DFT results

formula & space group & system & theory & mean atomic volume [A^3/atom] & experiment \\
\hline
ordered W0.125Mo0.875N & P-6m2 & - & MACE-MPA-0 (machine-learned potential) & 9.9 & - \\
AuSbTe2 & P3m1 & - & PET-OMat-S (machine-learned potential) & 36.8 & - \\
Mo6BaS8 & R-3 & - & DFT-PBEsol & 18.9 & volume = 19.54 Å³/atom (177 K, diffraction) \\
V3TiO8 & P2/m & external pressure of 5 GPa & DFT-PBEsol & 9.7 & - \\